Crystal  Space group  System  Method  Remark  Result  measured
ordered Zr0.5Ti0.5O2  P21/m  pressurized to 6 GPa  MACE-MPA-0 (machine-learned potential)  -  volume 11.0 Å³/atom  -
NbMoS4  P-6m2  -1% uniaxial strain along [11-20]  PBE+D3(BJ)  -  volume 17.8 Å³/atom  -
PdPtSi  P4/nmm  -  GGA-PBE  -  electronic density of states near the Fermi level (within about 0.4 eV) 0.327 states/eV per atom; relative energy E_rel (reference: F-43m ordering) 6.206 meV per atom  -
ordered GaSb0.25As0.75  P-43m  -  GGA-PBEsol  -  E_f -0.23 eV/atom  -
AlTiLa2S6  P4/mmm  -  GGA-PBE  -  volume 20.8 Å³/atom  -
AlGaO3  R3m  ε_biax = -1% in the (0001) plane  PBE+D4  -  calculated Eg^dir 2.684 eV  AlGaO3 (alloy, R-3c): band gap 6.45 eV (film, XPS energy-loss onset)
rock-salt InN  Fm-3m  -  PW91  -  volume 13.1 Å³/atom  InN (P63mc): volume 15.39 Å³/atom (diffraction)
orthorhombic iron disulphide  -  -  GW (G₀W₀@PBE)  -  calculated Eg^dir 1.100 eV  -
GaIn2N2As  Imm2  -  PBE+D4  -  electronic density of states near the Fermi level (within about 0.2 eV) 0.163 states/eV per atom  -
HfSi  Cmmm  -  MACE-MPA-0 (machine-learned potential)  -  lowest zone-center optical phonon frequency (negative if imaginary) 29.90 cm^-1  -
Ga3In4BN8  Pm  -  GGA-PBE  -  average B-site bond length (4 nearest neighbors) 1.752 Å  -
Co2Cu  P-3m1  -  EAM (force field)  -  bulk modulus B 151 GPa  -
Ge2Ga2Te5  P-3m1  ε_biax = +2% in the (0001) plane  rev-vdW-DF2  -  direction-averaged in-plane stress σip (positive for tension) 1.299 GPa  -
Pt2TeSe3  P2/m  -1% biaxial strain in the (001) plane  r2SCAN+D3(BJ)  doubtful  electronic density of states near the Fermi level (within about 0.4 eV) 0.222 states/eV per atom  -
2H-gallium(III) phosphide  -  ε_biax = -1% in the (10-10) plane  DFT-LDA  -  volume 19.8 Å³/atom  unstrained GaP (F-43m): volume 20.24 Å³/atom (diffraction)
GeSi5  I-4m2  -0.5% biaxial strain in the (110) plane  GW (G₀W₀@PBE)  -  calculated Eg^dir 1.049 eV  -
Al2Ta3Ti3C4  P3m1  -  GGA-PBEsol  -  electronic density of states near the Fermi level (within about 0.4 eV) 0.359 states/eV per atom  -
Cd4ZrCaSb4  P2/m  -  RPBE  -  volume 29.1 Å³/atom  -
TiZrSn2O6  P4/mmm  pressurized to 8 GPa  GGA-PBEsol  -  volume 12.5 Å³/atom  -
ZrAl2SrO6  P4/mmm  pressurized to 6 GPa  r2SCAN+D3(BJ)  -  calculated band gap Eg 2.18 eV  -
NbNaS2  P63/mmc  biaxially strained by +3% in the (10-10) plane, cell otherwise fixed  GGA-PBE  -  lowest zone-center optical phonon frequency (negative if imaginary) 41.66 cm^-1  -
ZrSi3O8  Fmm2  -  HSE06@PBE  -  calculated Eg^dir 6.562 eV  -
Ti2HfBa3O9  Pmm2  -1.6% [010] uniaxial strain  GGA-PBE  -  effective mass of electrons 0.83 m0  -
Al2CaSi2  P4mm  -  GGA-PBEsol  doubtful: the k-mesh, or the interpolation on it, may be too coarse  electronic density of states near the Fermi level (within about 0.2 eV) 0.150 states/eV per atom  -